Crystal & Space group & System & Method & Remark & Average volume per atom [A^3/atom] & measured \\
\hline
Al$_4$InP$_4$Sb & R3m & +1% biaxial strain in the (0001) plane & PET-OMAD-S (machine-learned potential) & - & 23.3 & - \\
MnFe2Pt2Ni5 & P4mm & - & PBEsol & - & 11.9 & - \\
AuPd$_2$Te$_6$ & P$\bar{3}$1m & +1.2% biaxial strain in the (0001) plane & r²SCAN+rVV10 & - & 25.1 & - \\
MoAu5 & P-62m & +2% biaxial strain in the (0001) plane & EAM (force field) & - & 17.5 & - \\
Mg2Hf2Sc & I4/mmm & - & PET-OMat-S (machine-learned potential) & - & 22.4 & - \\
Ge$_3$Se$_4$ & Pbam & - & PBEsol & - & 22.2 & - \\
AlGa4NP4 & P1 & - & PBEsol & - & 17.9 & - \\
PtSnTi & P6$_3$/mmc & - & LAK & - & 18.0 & PtSnTi (F-43m): volume 19.48 Å³/atom (diffraction) \\
V5Si & Cmmm & +1% biaxial strain in the (001) plane & r2SCAN & - & 13.2 & - \\
ordered Si$_{0.2}$Ge$_{0.8}$ & R$\bar{3}$m & at 4.5 GPa & r2SCAN & - & 21.1 & - \\
Sc3Zr2N4 & R-3m & - & PBEsol & - & 12.9 & - \\
SiSn & F-43m & - & r2SCAN & - & 27.2 & - \\
Al$_2$Cr$_4$FeO & P$\bar{3}$m1 & - & SevenNet-0 (machine-learned potential) & doubtful: it relaxed to a cell whose proportions differ from the given one's by over 8% & 12.0 & - \\
MoNi8 & I4/mmm & - & EAM (force field) & - & 11.3 & - \\
AgIn$_4$LiPb$_2$Sr$_2$ & Amm2 & - & HSE03 & - & 28.0 & - \\
Br$_4$C & I$\bar{4}$2m & - & LDA & - & 26.1 & Br4C (C2/c): volume 31.88 Å³/atom (diffraction) \\